First-principles data

| Crystal | Space group | Theory | Remark | Result | measured |
|---|---|---|---|---|---|
| triclinic TlGeClF6 | P1, no. 1 | DFT-HSE06 | - | theoretical Eg (direct) 2.82 eV; theoretical Eg^SOC 2.76 eV; theoretical min. direct gap (incl. SOC) 2.83 eV | - |
| monoclinic Cs3Tl3CrBr8 | C2/m, no. 12 | DFT-HSE06 | - | theoretical Eg (direct) 2.99 eV; theoretical Eg^SOC 2.91 eV | - |
| La2Si2O7 | P1 | DFT-HSE06 | - | theoretical Eg (direct) 6.18 eV; theoretical Eg^SOC 6.16 eV | - |
| Ba2HoRuO6 | Fm-3m | DFT-r2SCAN | 4f levels left out | theoretical Eg (direct) 1.12 eV | - |
| Pb2ScPaS6 | R3 | DFT-HSE06 | - | theoretical Eg (direct) 2.66 eV; theoretical Eg^SOC 2.23 eV; theoretical min. direct gap (incl. SOC) 2.44 eV | - |
| CdSnSBr2 | Cmcm | r2SCAN+rVV10 | - | theoretical Eg (direct) 2.59 eV; theoretical Eg^SOC 2.48 eV | CdSnSBr2 (orthorhombic): band gap = 2.72 eV |
| AgPuO3 | Pnma | DFT-HSE06 | - | theoretical Eg (direct) 1.87 eV | - |
| trigonal In2HfF6 | P-3m1, no. 164 | DFT-HSE06 | - | theoretical Eg (direct) 2.59 eV; theoretical Eg^SOC 1.39 eV; theoretical min. direct gap (incl. SOC) 2.44 eV | - |
| C19H18O2 | P21 | r2SCAN+rVV10 | - | theoretical Eg (direct) 3.07 eV | - |
| rhombohedral Rb2Mg(TeO3)2 | R-3m, no. 166 | DFT-HSE06 | - | theoretical Eg (direct) 5.17 eV; theoretical Eg^SOC 5.12 eV; theoretical min. direct gap (incl. SOC) 5.16 eV | - |
| wurtzite beryllium selenide | P63mc, no. 186 | GW (G0W0@r2SCAN) | - | theoretical Eg (direct) 5.71 eV; QP weight at the VBM 0.81; quasiparticle residue at the bottom of the conduction band 0.83; theoretical Eg^SOC 4.70 eV; theoretical min. direct gap (incl. SOC) 5.57 eV | BeSe (F-43m): band gap = 4.0 eV; BeSe (zincblende, F-43m): smallest direct gap = 5.5 eV (direct gap at zone centre) |
| tetragonal SrGaAlTe4 | P4/nbm, no. 125 | DFT-HSE06 | - | theoretical Eg (direct) 1.56 eV; theoretical Eg^SOC 1.33 eV; theoretical min. direct gap (incl. SOC) 1.33 eV | - |
| hexagonal ScAl3C3 | P63/mmc, no. 194 | GW (G0W0@HSE06) | - | theoretical Eg (direct) 2.65 eV; QP weight at the VBM 0.79; quasiparticle residue at the bottom of the conduction band 0.80 | - |
| tetragonal Cs2TlCd2F7 | I4/mmm, no. 139 | DFT-HSE06 | - | theoretical Eg (direct) 6.10 eV; theoretical Eg^SOC 5.67 eV; theoretical min. direct gap (incl. SOC) 5.87 eV | - |
| Cm2SnS5 | Pbam | DFT-HSE06 | - | theoretical Eg (direct) 0.85 eV; theoretical Eg^SOC 0.79 eV | - |
| cubic Rb2NaScBr6 | Fm-3m, no. 225 | DFT-HSE06 | - | theoretical Eg (direct) 4.52 eV; theoretical Eg^SOC 4.41 eV; theoretical min. direct gap (incl. SOC) 4.41 eV | - |
| ScNpO4 | Cmmm | r2SCAN+U | - | theoretical Eg (direct) 1.77 eV; theoretical Eg^SOC 1.55 eV | - |
| monoclinic RbKTl2I4 | P2/m, no. 10 | DFT-HSE06 | - | theoretical Eg (direct) 3.76 eV; theoretical Eg^SOC 3.38 eV; theoretical min. direct gap (incl. SOC) 3.38 eV | - |
| monoclinic Pr2CoPtO6 | P21/c, no. 14 | DFT-HSE06 | 4f levels left out | theoretical Eg (direct) 3.42 eV; theoretical Eg^SOC 3.25 eV | - |
| orthorhombic Nb2Sb2S7 | Imm2, no. 44 | r2SCAN+rVV10 | - | theoretical Eg (direct) 0.70 eV; theoretical Eg^SOC 0.49 eV | - |
| triclinic OsHCl6 | P-1, no. 2 | DFT-HSE06 | - | theoretical Eg (direct) 1.84 eV | - |
| triclinic (NH4)2Co(H2P2O7)2·2H2O | P-1, no. 2 | DFT-HSE06 | - | theoretical Eg (direct) 5.13 eV | - |
| rhombohedral Li3Tm3ZrSe8 | R-3m, no. 166 | DFT-HSE06 | 4f levels left out | theoretical Eg (direct) 2.02 eV | - |
| Ag3AsS3 | C2/c | DFT-HSE06 | - | theoretical Eg (direct) 2.69 eV; theoretical Eg^SOC 2.61 eV | Ag3AsS3 (R3c): smallest direct gap = 2.17 eV (optical absorption), band gap = 2.0 eV (approximate) |
| monoclinic Li2PoS3 | P21/c, no. 14 | DFT-r2SCAN | - | theoretical Eg (direct) 0.90 eV; theoretical Eg^SOC 0.57 eV | - |
| C16H17ClO4 | P-1 | DFT-HSE06 | - | theoretical Eg (direct) 4.50 eV; theoretical Eg^SOC 4.50 eV | - |
| MgCrSi4O10 | P4/ncc | r2SCAN+U | - | theoretical Eg (direct) 3.57 eV | - |
| Cs2Li2ThSe4 | C2/m | DFT-HSE06 | - | theoretical Eg (direct) 2.94 eV; theoretical Eg^SOC 2.74 eV; theoretical min. direct gap (incl. SOC) 2.87 eV | - |
| tetragonal Cs2KMn2Cl7 | I4/mmm, no. 139 | DFT-HSE06 | - | theoretical Eg (direct) 5.58 eV | - |
| monoclinic Cs2PbS2 | P21/c, no. 14 | DFT-HSE06 | - | theoretical Eg (direct) 2.43 eV; theoretical Eg^SOC 2.24 eV; theoretical min. direct gap (incl. SOC) 2.24 eV | - |
| triclinic C8H6BrIN2O3 | P-1, no. 2 | DFT-HSE06 | - | theoretical Eg (direct) 2.82 eV; theoretical Eg^SOC 2.80 eV; theoretical min. direct gap (incl. SOC) 2.80 eV | - |
| tetragonal Cs2SrYbSb2 | P-4m2, no. 115 | DFT-HSE06 | - | theoretical Eg (direct) 1.99 eV; theoretical Eg^SOC 1.41 eV; theoretical min. direct gap (incl. SOC) 1.43 eV | - |